r2SCAN-L predicts that D022 NbAl3 (I4/mmm) has a formation enthalpy of -0.5 eV/atom.
HSE06 gives alpha-potassium hydrogen difluoride (I4/mcm) a formation enthalpy of -2.4 eV/atom. In experiments on it, the formation enthalpy is -2.404 eV/atom (298.15 K, evaluated thermochemical table).
revPBE+D3 gives Hg3AsS4Cl (P63mc) a formation enthalpy of -0.3 eV/atom.
HSE06 gives monoclinic nickel tungstate a formation enthalpy of -2.0 eV/atom. Experimentally, it has a formation enthalpy of -1127 kJ/mol, or -1.947 eV/atom.